Q: What does DFT (PBE) give for the neutral point defect $\mathrm{Va_{O}}$ (next to 2 Ge and 1 Sn) in orthorhombic SnGeO$_{4}$ (No. 65) (24-atom host supercell)?
A: The computed widest DOS gap near the Fermi level E$_{F}$ is 1.445 eV and the computed energy gap between occupied and unoccupied states is 1.445 eV.

Q: What does DFT (LDA) give for rhombohedral PbZnSeTe (No. 160)?
A: The computed widest DOS gap near the Fermi level E$_{F}$ is 0.501 eV and the computed energy gap between occupied and unoccupied states is 0.501 eV.

Q: What does HSE06@PBE give for orthorhombic LiHS (No. 26)?
A: The computed widest DOS gap near the Fermi level E$_{F}$ is 4.628 eV and the computed energy gap between occupied and unoccupied states is 4.628 eV.

Task: estimate the DFT (PBEsol) result for P substituting for N in Al3InN4 (P-43m) (1 in 16).
Answer: computed widest DOS gap near the Fermi level E$_{F}$ 1.373 eV and computed energy gap between occupied and unoccupied states 1.373 eV

Q: What does DFT (PBE) give for the neutral point defect $\mathrm{Va_{Cd}}$ (site 3 of 8) in triclinic Cd$_{8}$Se$_{7}$Te (No. 1) (32-atom host supercell)?
A: The computed widest DOS gap near the Fermi level E$_{F}$ is 0.541 eV and the computed energy gap between occupied and unoccupied states is 0.000 eV.

Task: estimate the rSCAN result for the point defect $\mathrm{In_{Y}}$ in cubic YF$_{3}$ (No. 221) (1 in every 8 substituted).
Answer: computed widest DOS gap near the Fermi level E$_{F}$ 6.859 eV and computed energy gap between occupied and unoccupied states 6.859 eV

Task: estimate the DFT (PBE) result for the neutral point defect $\mathrm{Va_{Ag}}$ in hexagonal AgCuAl$_{2}$O$_{4}$ (No. 187) (32-atom host supercell).
Answer: computed widest DOS gap near the Fermi level E$_{F}$ 1.960 eV and computed energy gap between occupied and unoccupied states 0.000 eV

Q: What does DFT (PBEsol) give for the neutral point defect $\mathrm{Va_{Ga}}$ (site 1 of 2) in triclinic Ga$_{2}$Al$_{3}$As$_{5}$ (No. 1) (30-atom host supercell)?
A: The computed widest DOS gap near the Fermi level E$_{F}$ is 0.522 eV and the computed energy gap between occupied and unoccupied states is 0.000 eV.

Q: What does PBE0@PBE give for Ga5AlN6 (P3m1)?
A: The computed widest DOS gap near the Fermi level E$_{F}$ is 3.921 eV and the computed energy gap between occupied and unoccupied states is 3.921 eV.

Task: estimate the hybrid DFT (HSE06) result for rhombohedral BiFeO$_{3}$.
Answer: computed widest DOS gap near the Fermi level E$_{F}$ 3.495 eV, computed energy gap between occupied and unoccupied states 3.495 eV and largest on-site spin moment 3.928 Bohr magnetons
In experiments on it, the ordered moment is 4.11 μB (rhombohedrally distorted perovskite, single crystal, for Fe).

Task: estimate the B3LYP result for the point defect $\mathrm{Al_{Ge}}$ (next to 3 Ge and 1 Si) in trigonal SnGeSi (No. 156) (1 in every 12 substituted).
Answer: computed widest DOS gap near the Fermi level E$_{F}$ 0.271 eV and computed energy gap between occupied and unoccupied states 0.000 eV

Q: What does DFT (r2SCAN) give for tetragonal Mg$_{4}$GeSiO$_{8}$ (No. 82)?
A: The computed widest DOS gap near the Fermi level E$_{F}$ is 4.547 eV and the computed energy gap between occupied and unoccupied states is 4.547 eV.

Task: estimate the RPBE result for the point defect $\mathrm{N_{O}}$ (site 3 of 5) in orthorhombic MgZn$_{7}$O$_{8}$ (No. 38) (with 12.5% nitrogen) (remark: doubtful).
Answer: computed widest DOS gap near the Fermi level E$_{F}$ 0.576 eV

Q: What does hybrid DFT (HSE06) give for tetragonal BaSrTi$_{2}$O$_{6}$ (No. 107)?
A: The computed widest DOS gap near the Fermi level E$_{F}$ is 3.263 eV and the computed energy gap between occupied and unoccupied states is 3.263 eV.
Experiment gives Ba0.5Sr0.5TiO3 (alloy, Pm-3m) an optical gap of 3.2 eV (film, spin-coated at 8000 rpm on Si(100), annealed 850 C, reflectance Tauc plot).

Task: estimate the DFT (PBE) result for the neutral point defect $\mathrm{Zn_{i}}$ in trigonal MgZn$_{5}$O$_{6}$ (No. 156) (36-atom host supercell).
Answer: computed widest DOS gap near the Fermi level E$_{F}$ 0.495 eV and computed energy gap between occupied and unoccupied states 0.000 eV

Task: estimate the PBE+D3(BJ) result for trigonal WMoS$_{2}$Se$_{2}$ (No. 156) (-1.5% biaxial strain in the (0001) plane).
Answer: computed widest DOS gap near the Fermi level E$_{F}$ 0.765 eV and computed energy gap between occupied and unoccupied states 0.765 eV
In experiments on WMoS2Se2 (alloy, P63/mmc), the optical gap is 1.74 eV (nanostructure, UV-Vis absorbance).

Task: estimate the HSE03 result for the point defect $\mathrm{Pb_{Al}}$ (6-fold site) in monoclinic Al$_{4}$SnO$_{8}$ (No. 12) (with 8.33% lead).
Answer: computed widest DOS gap near the Fermi level E$_{F}$ 2.392 eV, computed energy gap between occupied and unoccupied states 0.795 eV, net μ$_{spin}$ per cell 1 Bohr magnetons and largest on-site spin moment 0.158 Bohr magnetons

Task: estimate the HSE06@PBE result for KBBF (KBe2BO3F2) (R32).
Answer: computed widest DOS gap near the Fermi level E$_{F}$ 7.773 eV and computed energy gap between occupied and unoccupied states 7.773 eV
When it is measured, the optical gap is 8.43 eV (UV absorption edge).

Task: estimate the DFT (PBEsol) result for the point defect $\mathrm{Cr_{Sn}}$ in cubic SnO$_{2}$ (No. 205) (1 in every 8 substituted).
Answer: computed widest DOS gap near the Fermi level E$_{F}$ 0.347 eV and computed energy gap between occupied and unoccupied states 0.000 eV
In the lab, undoped SnO2 (P42/mnm) shows a band gap of 3.59 eV.

Q: What does hybrid DFT (HSE06) give for c-Si?
A: The computed widest DOS gap near the Fermi level E$_{F}$ is 1.177 eV and the computed energy gap between occupied and unoccupied states is 1.177 eV.
Measurements on Si (Fd-3m) find a band gap of 1.1 eV (diamond cubic).

Task: estimate the DFT (r2SCAN) result for the point defect $\mathrm{Sn_{In}}$ (site 1 of 2) in tetragonal ZnIn$_{2}$S$_{4}$ (No. 82) (with 25% tin).
Answer: computed widest DOS gap near the Fermi level E$_{F}$ 1.207 eV and computed energy gap between occupied and unoccupied states 0.000 eV
When undoped ZnIn2S4 (phase not stated) is measured, the band gap is 2.4 eV.

Task: estimate the rVV10 result for rhombohedral CdSnO$_{3}$ (No. 155).
Answer: computed widest DOS gap near the Fermi level E$_{F}$ 0.511 eV and computed energy gap between occupied and unoccupied states 0.511 eV
Experimentally, CdSnO3 (Pnma) has a band gap of 3.0 eV (powder).

Task: estimate the DFT (PBE) result for Al substituting for Zn (site 1 of 2) in Zn3V2O8 (Cmce) (1 in 6).
Answer: computed widest DOS gap near the Fermi level E$_{F}$ 2.668 eV and computed energy gap between occupied and unoccupied states 0.000 eV
As measured, undoped Zn3V2O8 (Cmce) has a band gap of 2.96 eV (powder, UV-vis absorption edge with integrating sphere).

Task: estimate the HSEsol result for CdHgSSe (R3m).
Answer: computed widest DOS gap near the Fermi level E$_{F}$ 0.664 eV and computed energy gap between occupied and unoccupied states 0.664 eV